InVO3 [Pnma, orthorhombic] by r²SCAN+U → calculated smallest valence-to-conduction band separation at the same k-point 1.10 eV
BaMg2P2 [P-3m1, trigonal] by r²SCAN0 → calculated smallest valence-to-conduction band separation at the same k-point 3.36 eV, crystallographic density Dx 3.30 g cm⁻³, energy above the convex hull of competing phases -118 meV atom⁻¹
CaThI6 [P-31c, trigonal] by HSE06 hybrid DFT → calculated smallest valence-to-conduction band separation at the same k-point 3.98 eV
K6MnTe4 [P63mc, hexagonal] by HSE06 hybrid DFT → calculated smallest valence-to-conduction band separation at the same k-point 2.54 eV
RbAg3Te2 [C2/m, monoclinic] by HSE06 hybrid DFT → calculated smallest valence-to-conduction band separation at the same k-point 1.01 eV
AgRhS2 [R3m] by HSE06 hybrid DFT → calculated smallest valence-to-conduction band separation at the same k-point 1.81 eV, calculated E_gap with SO coupling 1.59 eV
Mg2SeS [P-4m2] by HSE06 hybrid DFT → calculated smallest valence-to-conduction band separation at the same k-point 3.86 eV
Ca2BN2Cl [Pnma, orthorhombic] by HSE06 hybrid DFT → calculated smallest valence-to-conduction band separation at the same k-point 4.60 eV [expt.: band gap 3.99 eV (powder, diffuse reflectance)]
AgZn2GaSe4 [I-42m] by HSE06 hybrid DFT → calculated smallest valence-to-conduction band separation at the same k-point 1.84 eV
AlN [F-43m] by HSE06 hybrid DFT → calculated smallest valence-to-conduction band separation at the same k-point 5.56 eV [expt.: AlN (F-43m): smallest direct gap 5.93 eV (film, spectroscopic ellipsometry)]
lithium tetracyanoborate [P-43m, cubic] by HSE06 hybrid DFT → calculated smallest valence-to-conduction band separation at the same k-point 8.12 eV
Ag2CdGeTe2Se2 [C2] by HSE06 hybrid DFT → calculated smallest valence-to-conduction band separation at the same k-point 0.80 eV